Computed values

Compound	Space group	Case	observed	Theory	Result
MgAl<sub>2</sub>O<sub>4</sub>	Cmcm	uniaxial strain ε = +0.5% along [001]	-	GW (G0W0 from r²SCAN)	calculated minimum direct band gap 8.256 eV
MgY2Te4	R-3m	-	-	HSE06+D3	calculated minimum direct band gap 2.644 eV
Ba<sub>2</sub>CdSeO<sub>6</sub>	Fm-3m	-	-	GW (G0W0 from r²SCAN)	calculated minimum direct band gap 1.601 eV
AlIn<sub>3</sub>N<sub>2</sub>PAs	P1	uniaxial strain ε = -2% along [001]	-	DFT-HSE06	calculated minimum direct band gap 1.042 eV; total energy per atom referenced to zero strain 2.976 meV atom⁻¹; σ (uniaxial, tension positive) -2.476 GPa
cubic KTaO<sub>3</sub>	-	+1.2% shear, axes [110] and [001]	unstrained KTaO3 (Pm-3m): smallest direct gap = 4.15 eV (295 K, spectroscopic ellipsometry)	DFT-HSE06	calculated minimum direct band gap 4.127 eV
SrCO<sub>3</sub>	R3m	uniaxial ε_[0001] = +1.5%, ε<sub>⊥</sub> = 0	-	DFT-HSE06	calculated minimum direct band gap 6.398 eV; total energy per atom referenced to zero strain 0.208 meV atom⁻¹; σ (uniaxial, tension positive) 0.808 GPa
Pt2ZrTiS4Se4	C2/m	on the lattice of Hf2ZrTiS4Se4	-	HISS	calculated minimum direct band gap 1.548 eV
PtNi<sub>3</sub>O<sub>6</sub>	R3	+2% isotropic strain within the (0001) plane	-	DFT-HSE06	calculated minimum direct band gap 1.992 eV; highest spin magnetic moment among all atomic sites 1.729 Bohr magnetons; total energy per atom referenced to zero strain 9.035 meV atom⁻¹; average in-plane normal stress (+ tensile, − compressive) 7.331 GPa